Calculated properties

Sn4Ge7Si [#156]; PET-OMAD-S (machine-learned potential); bulk modulus B: 54 GPa
GaRbCs2F6 [#225]; DFT-PBE; bulk modulus B: 33 GPa
ordered Mg0.1Cd0.1Zn0.8O [#156]; DFT-PBEsol; bulk modulus B: 138 GPa
Ni3Co3Mg2C2 [#115]; PET-OMat-S (machine-learned potential); bulk modulus B: 182 GPa
ordered Mg0.75Hg0.25O [#8]; MACE-MPA-0 (machine-learned potential); bulk modulus B: 94 GPa
SnGeO4 [Cmmm]; DFT-PBE; bulk modulus B: 188 GPa
Ta4ZrC5 [#166]; PET-OMAD-S (machine-learned potential); bulk modulus B: 288 GPa
Co2RuSi6 [#164]; DFT-PBEsol; bulk modulus B: 190 GPa
L12 PtPd3 [#221]; DFT-PBE; bulk modulus B: 189 GPa
ordered Ge0.5Si0.5CrS3 [#146]; rVV10 (remark: not the ground state); bulk modulus B: 43 GPa
AlGa2SbAs2 [#119]; PET-OMAD-S (machine-learned potential); bulk modulus B: 58 GPa
HfNF [#216]; DFT (LDA); bulk modulus B: 247 GPa
GaAlPBi [#25], on the lattice of GaAlPSb; PET-OMat-S (machine-learned potential); bulk modulus B: 66 GPa
GaIn2Te3 [#164]; PET-OMAD-S (machine-learned potential); bulk modulus B: 47 GPa
Mg3Zn2CdSe6 [P31m]; MACE-MPA-0 (machine-learned potential); bulk modulus B: 47 GPa
Ga4AsBi3 [#38]; SevenNet-l3i5 (machine-learned potential); bulk modulus B: 34 GPa
rock-salt AlAs [Fm-3m]; GFN1-xTB (tight binding); bulk modulus B: 90 GPa; vs experiment: AlAs (F-43m): bulk modulus 74 GPa (X-ray diffraction in a diamond anvil cell)
PdCoF4 [#65]; SevenNet-l3i5 (machine-learned potential); bulk modulus B: 112 GPa
ordered Ga0.2Al0.8As [#44]; GFN1-xTB (tight binding); bulk modulus B: 65 GPa
TiTaNbN3 [Pmm2]; PET-MAD-S 1.6 (machine-learned potential); bulk modulus B: 271 GPa
body-centered tetragonal ZnO; DFT (LDA); bulk modulus B: 149 GPa; vs experiment: ZnO (wurtzite, P63mc): bulk modulus 139 GPa (low-temperature limit)
ordered TlCl0.5Br0.5 [#123]; SevenNet-0 (machine-learned potential); bulk modulus B: 18 GPa
hexagonal ZnTe [#186]; DFT-PBE; bulk modulus B: 43 GPa; vs experiment: ZnTe (F-43m): bulk modulus 50 GPa
lonsdaleite (C); GFN1-xTB (tight binding); bulk modulus B: 529 GPa; vs experiment: C (diamond, Fd-3m): bulk modulus 443 GPa
TaSTe [#216], on the lattice of ReSTe; PET-OMat-S (machine-learned potential); bulk modulus B: 81 GPa
ordered Ta0.5Nb0.5P [#44]; SevenNet-l3i5+D3(BJ) (machine-learned potential); bulk modulus B: 198 GPa
InSbSe2Te [R3m], on the lattice of BiSbSe2Te; DFT (LDA); bulk modulus B: 23 GPa
ordered Si0.5Sn0.5 [#194]; GFN1-xTB (tight binding); bulk modulus B: 70 GPa
NbZr3Hf2N6 [#156]; PET-OMAD-S (machine-learned potential); bulk modulus B: 245 GPa
Sn2GeSi5 [Cmm2]; GFN1-xTB (tight binding); bulk modulus B: 71 GPa
ordered In0.75Ga0.125Al0.125N [#6]; GFN1-xTB (tight binding); bulk modulus B: 81 GPa
K5PS4Cl2 [#38]; PET-MAD-S 1.6 (machine-learned potential); bulk modulus B: 16 GPa